Simulation summary

Ba2FeNbO6 in P4/mmm, started as Amm2 by GGA-PBEsol → net spin moment 0.4 μ_B/atom
ordered Sb2Se0.5Te2.5, 2D sheet, +1% equibiaxial in-plane strain by RPBE → electron affinity (EA) 4.2 eV
ordered Hf0.5Zr0.5O2 in I-4m2, +4.5% shear, axes [110] and [001] by r2SCAN+D3(BJ)-ATM → lowest ω_opt(Γ) (< 0 if imaginary) 131.6 cm⁻¹, average electronic part of the relative permittivity 4.003, mean long-wavelength refractive index 2.001
CO4Si in P21 by HSE06@PBE → calculated direct band gap 8.472 eV
Cs2S6TaV in Fm-3m by GGA-PBE → ΔEf -0.8 eV per atom
rock-salt lead selenide by r²SCAN → average volume per atom 29 A^3/atom; vs lab value: volume 28.67 Å³/atom (298 K, diffraction)
MnCoSb2As2 in Pm by r²SCAN → N(E) within ~0.2 eV of EF 0.355 states/eV per atom, DOS spin polarization near EF -37.65 %, highest spin moment of any atom 2.893 μB
La2NiO6Zn in R-3, ε_[0001] = +1.5%, uniaxial by MACE-MPA-0 (machine-learned potential) → average volume per atom 12 A^3/atom
C5GePb6 in R3 by PET-MAD-S 1.6 (machine-learned potential) → average volume per atom 21 A^3/atom
AlAs2B, 2D sheet, in the AlBP2 lattice by HSE → calculated VBM–CBM gap 2.1 eV
indium monoselenide, 2D sheet, uniaxial strain of +1.6% in the sheet plane, transverse to the shortest primitive vector, no Poisson relaxation by GGA-PBEsol → ionization potential 6.0 eV
PdFeZn2 in P4/mmm by rVV10 → N(E) within ~0.2 eV of EF 0.502 states/eV per atom, mean Fermi speed 4.573 10⁵ m/s, DOS spin polarization near EF -49.36 %, highest spin moment of any atom 2.310 μB
monoclinic yttrium oxide by MACE-MPA-0+D3(BJ) (machine-learned potential) → total-energy difference E − E_P-3m1 -14.32 meV atom⁻¹
GeSi3 in Pmn21 by GGA-PBEsol (remark: without LO-TO splitting) → highest phonon wavenumber at q = 0 (without LO–TO splitting) 493 cm⁻¹; vs lab value: Si0.75Ge0.25 (diamond-type random alloy, Fd-3m): highest zone-centre phonon 502 cm⁻¹ (film, 300 K, Raman scattering)
potassium cadmium fluoride in Pm-3m, in the KZnF3 lattice by GW (G0W0@PBE) → calculated VBM–CBM gap 6.3 eV
titanium orthosilicate in P2, (010) biaxial strain, ε = +1% by GGA-PBE → elastic strain energy 0.457 meV atom⁻¹, average in-plane normal stress (+ tensile, − compressive) 0.802 GPa
ordered Ba0.5Ca0.5NbO3 in P4/mmm, in the SrCaNb2O6 lattice by WC → N(E) within ~0.2 eV of EF 0.230 states/eV per atom
Cu3In2ScO6 in C2/m by MACE-MPA-0 (machine-learned potential) → bulk elastic modulus 115 GPa
CaZn5 in P6/mmm by r²SCAN → N(E) within ~0.2 eV of EF 0.305 states/eV per atom
SnGeSi2O8 in Pm by GGA-PBEsol → average volume per atom 9 A^3/atom
F4InRu in P-43m by GGA-PBEsol → calculated density 4.133 g/cm3, mean nearest-neighbour distance 2.079 Å, unit-cell parameter a 4.895 Å, mean distance d_avg of the 4 nearest atoms from the Ru site 2.059 Å
bismuth indate in C2/m by optB86b-vdW → orientationally averaged effective hole mass (harmonic average) 0.951 m_0
Ni2GeSi in Pmc21, -0.5% uniaxial strain along [010] by GGA-PBEsol → longest Si–neighbour distance in the first coordination sphere 2.752 Å, mean transverse normal strain 0.162 %
AsGa5N4 in I-4m2 by PET-MAD-S 1.6 (machine-learned potential) → elastic stiffness c44 78.62 GPa, Poisson's ratio (Hill) 0.304, Vickers hardness HV from an empirical formula 10.16 GPa, longitudinal sound speed in the polycrystalline material 6.285 km/s, vt (polycrystal) 3.338 km/s, θD from elastic constants 470.1 K
wurtzite zinc selenide by PET-OMat-S+D3(BJ) (machine-learned potential) → bulk elastic modulus 62 GPa; vs lab value: ZnSe (zincblende, F-43m): bulk modulus 64.7 GPa (low-temperature limit)
CdPbSSe in P3m1 by HSE06@PBE (remark: doubtful: the gap is so narrow that the bands may be crossed or inverted) → calculated VBM–CBM gap 0.1 eV
AsGaNSb in R3m by PBE+D3(BJ) → unit-cell parameter a 3.310 Å, cell length c 24.43 Å, calculated density 6.026 g/cm3, mean nearest-neighbour distance 2.306 Å
ordered ScTaAl1.5Ga0.5Si2 in C2, (001) biaxial strain, ε = -1% by GGA-PBEsol → calculated VBM–CBM gap 0.0 eV
Ga12Nd4Ni in Im-3m by GGA-PBE → unit-cell parameter a 8.761 Å
AsGa2In2N3 in P3m1 by r2SCAN+rVV10 (remark: doubtful: the k-mesh, or the interpolation on it, may be too coarse) → N(E) within ~0.2 eV of EF 0.156 states/eV per atom
zinc-blende aluminum arsenide, ε_[001] = +1.5%, uniaxial by GFN1-xTB (tight binding) → average volume per atom 22 A^3/atom; vs lab value: unstrained AlAs (F-43m): volume 22.67 Å³/atom (diffraction)
Hf2ZrSnO8 in Cmmm, at 6 GPa by GGA-PBE → calculated direct band gap 2.865 eV